First-principles data

Crystal & Symmetry & System & measured & Functional & Remark & Result \\
\hline
Cs2HgAlBr6 & Fm-3m & - & - & r²SCAN+rVV10 & - & volume 33 Å³ per atom \\
As₂Te₂S & R3̄m, #166 & (0001) facet & - & r²SCAN+D4 & - & E_vac − E_VBM 5.0 eV \\
BaMg₂Se₃ (barium magnesium selenide) & Cmcm, #63 & - & - & r²SCAN+rVV10 & without LO-TO splitting & highest phonon wavenumber at q = 0 (without LO–TO splitting) 344 cm-1 \\
Zr₆Ru₇Al₁₆ intermetallic & Fm3̄m, #225 & - & - & r2SCAN & - & ρ 6.03 g/cm^3; energy relative to the most stable decomposition products 23 meV per atom; crystal binding energy relative to isolated atoms 5.38 eV per atom; D(EF) 0.53 per eV per atom \\
Nb3SeS3 & P63/m & - & - & r²SCAN+rVV10 & - & unscreened plasma frequency along a 0.79 eV; unscreened plasma frequency along b 0.79 eV; ωp,c 2.58 eV; maximum plasma frequency over all directions 2.58 eV \\
CsPbPS4 & Pnma & (410) surface & - & r²SCAN+rVV10 & - & specific surface energy 0.3 J/m2 \\
Ba3Nb2S7 & I4/mmm & - & - & r2SCAN & - & λ⟨ω²⟩ 150 meV²; Allen-Dynes logarithmic average frequency ωln (r2SCAN, any SOC correction included) 17.1 meV \\
SrMgPd intermetallic & P2₁/c, #14 & - & - & r2SCAN & - & elastic shear modulus 19 GPa; elastic modulus 50 GPa \\
AgMg2InSe4 & Pmn21 & temperature: 300 & - & PBEsol & - & lattice thermal conductivity along the most conductive direction at 300 K from the Boltzmann transport equation with PBEsol 1.83 W/(m K); directionally averaged isotopically pure lattice thermal conductivity κ_lat at 300 K from the Boltzmann transport equation with the PBEsol functional 1.71 W/(m K); relative contribution of four-phonon processes to the scattering of heat-carrying modes at 300 K, from the Boltzmann transport equation with the PBEsol functional 25.4 %; phonon mean free path at 50% cumulative lattice thermal conductivity at 300 K (BTE, PBEsol) 49.1 nm; PBEsol lattice thermal conductivity κa at T = 300 K from the Peierls–Boltzmann equation 1.75 W/(m K); PBEsol phonon thermal conductivity in the b direction at 300 K from Boltzmann transport theory 1.48 W/(m K) \\
RuSbO₄ & I4₁md, #109 & - & - & r2SCAN & - & volume 11 Å³ per atom \\
C40 NbSi₂ & P6₂22, #180 & - & superconducting temperature 0.13 K & anisotropic Eliashberg theory in r²SCAN & - & Tc (anisotropic Eliashberg, r2SCAN) 0.2 K \\
Ca₂RhAl₃ intermetallic & P6₃/mmc, #194 & - & - & r2SCAN & - & computed band gap Eg 0.0 eV \\
LiSrSb (lithium strontium antimonide) & Pnma, #62 & - & - & optB86b-vdW & - & ρ 4.45 g/cm^3; energy relative to the most stable decomposition products -86 meV per atom \\
Ag₂CdSiSeS₃ & Cm, #8 & - & - & r2SCAN & - & high-frequency dielectric constant ε∞ 6.20 \\
Bi₁₄WO₂₄ (bismuth tungsten oxide) & P1, #1 & - & - & HSE06 & - & computed smallest direct gap 4.05 eV; ρ 8.49 g/cm^3; energy relative to the most stable decomposition products -1 meV per atom \\
Sc₂HfSe₄ (scandium hafnium selenide) & Cmmm, #65 & - & - & phonons alone in r²SCAN, at 300 K & - & mean free path of conduction electrons at 300 K with the r2SCAN meta-GGA 2.9 nm \\
CrSeBr & Pmmn, #59 & - & - & r²SCAN+rVV10 & without scattering by spins & r2SCAN phonon thermal conductivity in the a direction at 300 K from Boltzmann transport theory 17.46 W/(m K); lattice thermal conductivity along the b axis at 300 K (BTE, r2SCAN) 8.70 W/(m K); lattice thermal conductivity along the c axis at 300 K (BTE, r2SCAN) 0.97 W/(m K); κL (avg., isotopically pure, 300 K, r2SCAN-BTE) 9.38 W/(m K); highest directional κL at 300 K (r2SCAN+vdW) 17.5 W/(m K) \\
ScTi₃As₂ (scandium titanium arsenide) & I4mm, #107 & - & - & r2SCAN & - & ρ 5.55 g/cm^3; energy relative to the most stable decomposition products 11 meV per atom; D(EF) 0.46 per eV per atom \\
Y₃MnO₇ (yttrium manganese oxide) & C222₁, #20 & - & - & r2SCAN & - & ρ 5.21 g/cm^3; energy relative to the most stable decomposition products 81 meV per atom; crystal binding energy relative to isolated atoms 6.38 eV per atom \\
MoZn7 & Fm-3m & - & - & phonons alone in r²SCAN, at 300 K & - & electronic mean free path ℓ at T = 300 K from r²SCAN, with any spin–orbit coupling correction included 11.1 nm; ρph(300 K) from r2SCAN with any SOC correction 17.24 μΩ-cm \\
In₅Se₅Br & Pmn2₁, #31 & - & - & r2SCAN & - & computed band gap Eg 1.0 eV \\
Li₂W₂O₇ (lithium tungsten oxide) & P1̄, #2 & gap: HSE06, wavelength: 589, thickness: 500 & - & r²SCAN with independent particles and HSE06's gap & - & difference in optical absorption threshold between polarizations 0.18 eV; abs. coeff. (589 nm) 0.00 per μm; photovoltaic efficiency limit for an absorber thickness of 500 nm 0.0 %; independent-particle electronic dielectric constant 3.92; Vd 30.4 \\
MgZnS2 & Pna21 & temperature: 300 & - & Boltzmann equation in the hybrid HSE06 & - & direction-averaged lattice thermal conductivity κ_lat at 300 K from the HSE06 phonon BTE 12.89 W/(m K); HSE06 lattice thermal conductivity along the least conductive direction at 300 K 12.35 W/(m K); maximum-to-minimum directional phonon thermal conductivity ratio at 300 K from HSE06 1.09; mean relative phonon linewidth at 300 K (HSE06) 1.0 %; HSE06 BTE fraction of phonon thermal conductivity arising from intermode tunneling at 300 K 1.00 % \\
Cu₂CdSiSe₂S₂ & C2, #5 & - & - & HSE06 & - & computed band gap Eg 1.9 eV \\
Ta2S & P4/nmm & - & - & vdW-DF3-opt2 & - & magnetic moment per atom 0.0 μB/atom \\
full-Heusler Co₂MnGa & - & - & ordered moment 3 μB (L21, for Mn), saturation moment per atom 1.012 μB (L21 full Heusler (Cu2MnAl type), magnetometry) & r2SCAN & - & largest atom-resolved magnetic moment 2.95 Bohr magnetons; μ_0M_s 1.12 T; magnitude of the spin polarization at the Fermi level 20 %; magnetic energy difference ΔE = E_other − EFM (lowest-energy other order) 26 meV per magnetic atom \\
Y₃Te₂ (yttrium telluride) & Pnma, #62 & (201) facet & - & r2SCAN & - & specific surface energy 0.8 J/m2 \\
Ir3B2 & Fdd2 & - & - & r2SCAN & - & formation energy -0.2 eV per atom \\
InZr2Te4 & P2/m & - & - & PBEsol & - & ρ 6.02 g/cm^3; energy relative to the most stable decomposition products 31 meV per atom; D(EF) 0.44 per eV per atom \\
La₃TbO₆ (lanthanum terbium oxide) & R3̄, #148 & - & - & G0W0 from r²SCAN & 4f levels left out & computed difference between the direct and fundamental G0W0 band gaps without excitonic effects 0.00 eV \\
Li₃Nb₃TeO₁₂ & P1, #1 & - & - & r2SCAN & - & high-frequency dielectric constant ε∞ (r2SCAN) 4.83 \\
Zn₂Sn₂Sb₃P & C2, #5 & - & - & r2SCAN & - & r2SCAN phonon thermal conductivity in the a direction at 300 K from Boltzmann transport theory 9.98 W/(m K); lattice thermal conductivity along the b axis at 300 K (BTE, r2SCAN) 10.76 W/(m K); lattice thermal conductivity along the c axis at 300 K (BTE, r2SCAN) 10.40 W/(m K); mean free path above which phonons carry half of the heat at 300 K (Boltzmann transport, r²SCAN) 176.0 nm; κL (avg., isotopically pure, 300 K, r2SCAN-BTE) 10.71 W/(m K); relative weight of four-phonon processes in the scattering of heat-conducting phonons at 300 K (r2SCAN Boltzmann transport) 12.0 % \\